First-principles data

LDA gives Hf2InC in R-3m an E_f of -0.78 eV per atom. GGA-PBEsol predicts that PdTi2N in P63/mmc, no. 194 has a bulk resistivity at room temperature of 30.8 μΩ-cm. HSE12s+SOC predicts that Hf2SiN in P63/mmc, no. 194 has an electronic DOS in a window of about ±0.2 eV centered on the Fermi energy of 0.294 states/eV per atom. Experimentally, unstrained AgAlTe2 (I-42d) has a volume of 29.31 Å³/atom (diffraction). rev-vdW-DF2 gives AgAlTe2 in Pmn21 (-1.6% biaxial strain in the (100) plane) a V/N of 31.3 Å³/atom. HSE03+SOC gives Nb3Rh in Pm-3n an electronic DOS in a window of about ±0.2 eV centered on the Fermi energy of 0.461 states/eV per atom. SevenNet-l3i5 (machine-learned potential) predicts that AlZnAgTi in F-43m, no. 216 has a VRH shear modulus G of 8.36 GPa, a Young's modulus (Voigt–Reuss–Hill average) of 24.41 GPa, an elastic stiffness constant C11 of 102.0 GPa, an elastic stiffness constant C12 of 98.67 GPa, an elastic stiffness constant C44 of 20.51 GPa and a Poisson's ratio (Hill) of 0.459. GGA-PBEsol gives AuSr2 in Pnnm, no. 58 ((010) plane strained biaxially by +2.4%, remaining dimensions unchanged) an electronic DOS in a window of about ±0.2 eV centered on the Fermi energy of 0.586 states/eV per atom, an elastic strain energy of 6.638 meV atom⁻¹ and a half-trace of the in-plane stress tensor (compression negative) of 1.016 GPa. BEEF-vdW gives NiTi2La in P4/mmm, no. 123 (remark: doubtful) an average vF of 2.060 10⁵ m/s. rVV10 gives Ti3Zr3Te4 in Amm2, no. 38 (ε = +2% along [100], all other strain components zero) a softest optical mode frequency at q = 0 (negative if unstable) of 56.92 cm-1. MACE-MPA-0 (machine-learned potential) predicts that Al2Ca6O in C2/m, no. 12 has a V/N of 27.1 Å³/atom. PET-MAD-S 1.6 (machine-learned potential) gives RbK2Cu3Cl6 in C2/m an E_f of -1.37 eV per atom. r²SCAN predicts that CsReCl6 in R-3 has a length of lattice vector a of 9.442 Å, a lattice constant c of 8.922 Å, a ρ_calc of 3.846 g/cm^3 and a mean distance to the closest neighbouring atom of 2.486 Å. LDA predicts that IrCo2Si3 in P4/mmm has a V/N of 11.1 Å³/atom. HSEsol predicts that ScKTe2 in P63/mmc, no. 194 (remark: without LO-TO splitting) has a highest Γ-point phonon frequency of 261 cm-1. HISS predicts that MnCd2Te3 in P63mc, no. 186 (remark: not the ground state) has a mh* (harmonic average over directions) of 0.307 mₑ and a maximum local spin moment of 4.727 Bohr magnetons. RPA@r²SCAN predicts that NiLaGe in P-6m2, no. 187 has an E_f of -0.69 eV per atom.